[PET-MAD-S 1.6+D3(BJ) (machine-learned potential)] rocksalt silver monobromide [Fm3̄m, no. 225], biaxially strained by -0.5% in the (111) plane: volume per atom = 23.7 Å³ per atom; vs measured: unstrained AgBr (Fm-3m): volume 24.07 Å³/atom (diffraction)
[PET-MAD-S 1.6 (machine-learned potential)] Sn2GeTe3 [P-3m1]: volume per atom = 30.5 Å³ per atom
[non-SCC DFTB (tight binding)] SiO2 [P6222], +2% biaxial strain in the (10-10) plane: volume per atom = 13.2 Å³ per atom; vs measured: unstrained SiO2 (P6222): volume 13.23 Å³/atom (diffraction)
[PBE+D3(BJ)] BrCaMgP [R3m, no. 160]: volume per atom = 23.8 Å³ per atom